Crystal & Symmetry & Method & V/N [A^3/atom] & lab value \\
\hline
ClNU & P4/nmm & DFT (PBEsol) & 16.9 & volume 17.97 Å³/atom (diffraction) \\
K2Sc2TeSeS2 & Cm & WC & 25.1 & - \\